Calculated properties

| Crystal | Symmetry | Case | Method | Remark | Result | expt. |
|---|---|---|---|---|---|---|
| Sn6SSe3Te2 | C2/m | +2.4% biaxial strain in the (001) plane, other dimensions held | r²SCAN | - | energy relative to the unstrained structure 10.65 meV atom⁻¹; avg. in-plane stress (+ = tension) 2.366 GPa | - |
| hexagonal ordered W0.5Mo0.5SSe | P-6m2, hexagonal | - | LDA | - | effective mass of electrons 0.62 m0 | - |
| T2-MgAl2C2 | P-3m1 | +2.4% biaxial strain in the (0001) plane, other dimensions held | PBEsol | - | mean nearest-neighbor separation 2.145 angstrom; minimum first-shell coordination distance d_min of Mg 2.539 angstrom; maximum distance from Mg to its first-shell neighbors 2.842 angstrom | - |
| orthorhombic Co1 Ni1 Si6 Ti1 | Imm2, orthorhombic | - | PBE | - | density of electronic states g(E) within roughly 0.2 eV on either side of the Fermi level 0.476 states/eV per atom | - |
| tetragonal lead titanium oxide | P4mm, tetragonal | - | PBE | - | cell volume per atom 14.0 Å³/atom | volume = 12.67 Å³/atom (158 K, diffraction) |
| tetragonal Al2 O6 Pb1 Zr1 | P4/mmm, tetragonal | - | PBEsol | - | cell volume per atom 10.2 Å³/atom | - |
| tetragonal Bi2 S2 Te1 | I41md, tetragonal | - | r2SCAN+D3(BJ) | - | harmonic mean of the directional hole effective masses 0.929 m0 | - |
| Cd3AlGaSnO8 | Cm | -1% biaxial strain in the (010) plane | HSE06@PBE | - | calculated smallest valence-to-conduction band gap at the same k-point 2.203 eV | - |
| FeCo2Ni | P4/mmm | -0.5% biaxial strain in the (100) plane | revTPSS | - | density of electronic states g(E) within roughly 0.2 eV on either side of the Fermi level 0.811 states/eV per atom; mean magnitude of the group velocity on the Fermi surface 3.420 10⁵ m/s; spin polarisation near the Fermi level -62.53 %; maximum local spin moment 2.644 μ_B | - |
| monoclinic Ge2 Ir1 Ni3 Si2 | Pm, monoclinic | (001) biaxial strain, ε = +1% | LDA | - | density of electronic states g(E) within roughly 0.2 eV on either side of the Fermi level 0.283 states/eV per atom; energy relative to the unstrained structure 2.313 meV atom⁻¹; avg. in-plane stress (+ = tension) 2.740 GPa | - |
| sinoite (disilicon dinitride oxide) | - | (100)-plane biaxial strain: +3%, cell clamped out of plane | HSE06@PBE | - | calculated smallest valence-to-conduction band gap at the same k-point 6.064 eV | - |
| trigonal ordered Sn0.125Si0.875C | P3m1, trigonal | (0001)-plane biaxial strain: +2.4%, cell clamped out of plane | r²SCAN | - | effective mass of electrons 0.38 m0 | - |
| monoclinic Pt1 S4 Zr1 | P2/m, monoclinic | +3% uniaxial deformation along [010] | WC | doubtful: it includes the strain energy of another functional's geometry | energy relative to the unstrained structure 8.582 meV atom⁻¹ | - |
| B2 MgAg | Pm-3m | - | AM05 | - | density of electronic states g(E) within roughly 0.2 eV on either side of the Fermi level 0.286 states/eV per atom; mean magnitude of the group velocity on the Fermi surface 13.00 10⁵ m/s; direction-averaged Drude plasma frequency 8.552 eV; ρ_0λ averaged over transport directions 9.149 10⁻¹⁶ Ω m² | - |
| tetragonal Ba2 Hg1 Mn1 S4 | P4/mmm, tetragonal | - | PET-OMat-S (machine-learned potential) | without LO-TO splitting | highest Γ-point phonon frequency 331 cm^-1 | - |
| tetragonal ordered SnS0.5Se0.5 | P4/mmm, tetragonal | +0.8% uniaxial deformation along [100] | SevenNet-0 (machine-learned potential) | - | energy relative to the unstrained structure 0.185 meV atom⁻¹; tension-positive uniaxial stress 0.286 GPa | - |
| monoclinic Fe7 Ni1 | C2/m, monoclinic | +1.6% uniaxial deformation along [100] | LDA (VWN) | - | density of electronic states g(E) within roughly 0.2 eV on either side of the Fermi level 1.017 states/eV per atom; spin polarisation near the Fermi level -1.36 %; maximum local spin moment 2.446 μ_B | - |
| monoclinic Co1 O6 Rb2 Te2 | C2/m, monoclinic | - | PBE+U | - | cell volume per atom 18.3 Å³/atom | - |
| rutile SnO2 | P42/mnm | +0.75% uniaxial strain along [100] | PBE | - | energy relative to the unstrained structure 0.162 meV atom⁻¹; tension-positive uniaxial stress 0.590 GPa | - |
| B2 NiAl | Pm-3m | -1% biaxial strain in the (001) plane | PBE | - | cell volume per atom 12.1 Å³/atom | unstrained NiAl (Pm-3m): volume = 11.96 Å³/atom (diffraction) |
| cubic tin monotelluride (SnTe) | Fm-3m, cubic | in the unit cell of GeTe | PBEsol | - | elastic modulus C11 263.7 GPa; elastic modulus C12 17.16 GPa; elastic modulus C44 -1.04 GPa; G_H 26.03 GPa; Hill-averaged Young's modulus 71.86 GPa; Hill-averaged Poisson ratio 0.380 | - |
| C11b tungsten disilicide | - | (100) biaxial strain, ε = -2.25% | PBE | - | cell length c 7.700 angstrom; calculated density 10.02 g/cm^3; mean nearest-neighbor separation 2.561 angstrom; minimum first-shell coordination distance d_min of W 2.572 angstrom; maximum distance from W to its first-shell neighbors 2.608 angstrom; out-of-plane strain ε_⊥ for the (100) orientation 1.245 % | unstrained WSi2 (MoSi2 type (C11b), I4/mmm): density = 9.75 g/cm³ (X-ray density); unstrained WSi2 (MoSi2 type, I4/mmm): a = 3.212, c = 7.835 Å |
| rhombohedral C5 Ta3 Zr2 | R-3m, rhombohedral | - | RPBE | - | density of electronic states g(E) within roughly 0.2 eV on either side of the Fermi level 0.267 states/eV per atom | - |
| cubic Ba1 O6 S1 Sn1 | F-43m, cubic | - | PBE | - | lowest ω_opt(Γ) (< 0 if imaginary) -140.7 cm^-1 | - |
| rhombohedral ordered Mg0.5Zn0.5SnO3 | R3, rhombohedral | - | PBEsol | - | elastic modulus C33 218.9 GPa; elastic modulus C44 49.38 GPa; harmonic mean of the directional hole effective masses 2.067 m0 | - |
| platinum(IV) sulfide (PtS2) | - | 2D form, both in-plane lattice constants changed by +4% | PBE+SOC | - | calculated energy band gap 1.49 eV | - |
| monoclinic Li2 O2 Pb1 | C2/c, monoclinic | - | SCAN | - | calculated smallest valence-to-conduction band gap at the same k-point 2.826 eV | - |
| monoclinic Hg3 K2 S8 Si2 | C2, monoclinic | in the unit cell of K2Hg3Ge2S8 | PBEsol | - | effective mass of electrons 0.43 m0 | - |
| orthorhombic Bi2 O6 Pb1 Ru1 | Pmm2, orthorhombic | - | TPSS | - | density of electronic states g(E) within roughly 0.2 eV on either side of the Fermi level 0.203 states/eV per atom | - |
| orthorhombic In2 N5 Sc2 Y1 | Cmcm, orthorhombic | - | SevenNet-l3i5 (machine-learned potential) | - | G_H 93.93 GPa; Hill-averaged Young's modulus 236.8 GPa; highest Γ-point phonon frequency of the simulation cell 567.4 cm^-1; energy difference ΔE with respect to the I4mm ordered configuration 4.613 meV atom⁻¹; Hill-averaged Poisson ratio 0.261; longitudinal wave velocity of the polycrystalline aggregate 6.854 km s⁻¹ | - |
| monoclinic ordered In0.4Ga0.6P | C2, monoclinic | - | PBE | - | lowest ω_opt(Γ) (< 0 if imaginary) 84.64 cm^-1 | - |
| 3C-silicon carbide | F-43m, cubic | (001) biaxial strain, ε = +4.5% | HSE06@PBE | - | calculated smallest valence-to-conduction band gap at the same k-point 5.591 eV | unstrained SiC (cubic, F-43m): smallest direct gap = 6.0 eV (300 K) |